Calculated properties

Mg2CdZn3Se6 (P3m1, trigonal) (ε_biax = +0.5% in the (11-20) plane) was studied in AM05, where its theoretical Eg^dir equals 1.058 eV. Within DFT-PBE, GaY2BN4 (P3m1, trigonal) is found to have a theoretical Eg^dir of 1.141 eV. When unstrained HfO2 (monoclinic, P21/c) is measured, the smallest direct gap is 5.61 eV (powder, 300 K, diffuse reflectance). polar orthorhombic HfO2 (Pca21, orthorhombic) (ε_biax = +2% in the (001) plane) was studied in DFT-PBE, where its theoretical Eg^dir equals 4.628 eV. Within HSE06@PBE, InGaAl2O6 (Cm) (+2.25% shear strain between [001] and [010]) is found to have a theoretical Eg^dir of 3.896 eV.